Calculated properties

- MoSTe (Cm): DFT-r2SCAN calculated widest band gap in the vicinity of the Fermi level 0.374 eV, calculated energy gap between occupied and unoccupied states 0.374 eV
- LaBiO3 (R3c): HSE06@PBE calculated widest band gap in the vicinity of the Fermi level 4.332 eV, calculated energy gap between occupied and unoccupied states 4.332 eV
- MnZnAl4Te8 (P1): DFT-PBEsol calculated widest band gap in the vicinity of the Fermi level 0.445 eV, calculated energy gap between occupied and unoccupied states 0.445 eV
- Al4P3As (Amm2), neutral P-on-As antisite, under -1.2% of biaxial strain in the (001) plane, 32-atom cell: SCAN calculated widest band gap in the vicinity of the Fermi level 1.576 eV, calculated energy gap between occupied and unoccupied states 1.576 eV
- Mg2GeSiO6 (R3): PBEsol+D3(BJ) calculated widest band gap in the vicinity of the Fermi level 4.953 eV, calculated energy gap between occupied and unoccupied states 4.953 eV
- AuI (P42/ncm), Te substituting for I, under +3% of biaxial strain in the (001) plane, 12.5% Te: HSE03 calculated widest band gap in the vicinity of the Fermi level 1.480 eV, calculated energy gap between occupied and unoccupied states 0.000 eV, total spin moment per cell 1 μB, maximum spin magnetic moment on a single atom 0.366 μB
- GeSi2N4 (Pm): HSE06+D3(BJ) calculated widest band gap in the vicinity of the Fermi level 5.074 eV, calculated energy gap between occupied and unoccupied states 5.074 eV
- MgZn2O3 (Cm): PW91 calculated widest band gap in the vicinity of the Fermi level 1.646 eV, calculated energy gap between occupied and unoccupied states 1.646 eV [measured: MgZn2O3 (alloy, P63mc): band gap = 3.99 eV (film, optical transmission)]